Zr3Cu2Zn (No. 227), at 6 GPa by PET-MAD-S 1.6 (machine-learned potential) → atomic volume 16 Å³ per atom
hcp Ni (No. 194) by LDA → atomic volume 10 Å³ per atom [measured: Ni (Fm-3m): volume 10.94 Å³/atom (diffraction)]
Pb2TiSnO6 (No. 25), +1.2% biaxial strain in the (001) plane by PBEsol → atomic volume 13 Å³ per atom
Rb (Im-3m) by PBEsol → atomic volume 86 Å³ per atom [measured: volume 88.14 Å³/atom (77 K, diffraction)]
AuVCGe (No. 160) by PET-OMat-S (machine-learned potential) → atomic volume 17 Å³ per atom
KLuS2 (No. 166), -3% biaxial strain in the (10-10) plane by PBEsol+D3(BJ) → atomic volume 22 Å³ per atom [measured: unstrained KLuS2 (R-3m): volume 24.61 Å³/atom (301 K, diffraction)]
PbCoAsO5 (No. 12) by PBE+U → atomic volume 15 Å³ per atom
CoNiSi4 (No. 166) by MACE-MPA-0 (machine-learned potential) → atomic volume 13 Å³ per atom
CuInI4 (R-3m) by optB88-vdW → atomic volume 34 Å³ per atom
CdGa2O4 (No. 82) by r²SCAN → atomic volume 14 Å³ per atom
HfCr2N3 (I4/mmm) by PBE → atomic volume 10 Å³ per atom
ordered CoGe0.25Si0.75 (No. 146), at 2.5 GPa by r²SCAN → atomic volume 11 Å³ per atom
Cs2AgSbI6 (No. 123) by WC → atomic volume 43 Å³ per atom
SrZrN2 (R-3m) by AM05 → atomic volume 14 Å³ per atom
Sc2O3 (No. 33) by r²SCAN → atomic volume 12 Å³ per atom [measured: Sc2O3 (Ia-3): volume 11.89 Å³/atom (296 K, diffraction)]
Hf2Au (No. 139), +1.5% biaxial strain in the (001) plane by WC → atomic volume 20 Å³ per atom [measured: unstrained Hf2Au (I4/mmm): volume 20.19 Å³/atom (diffraction)]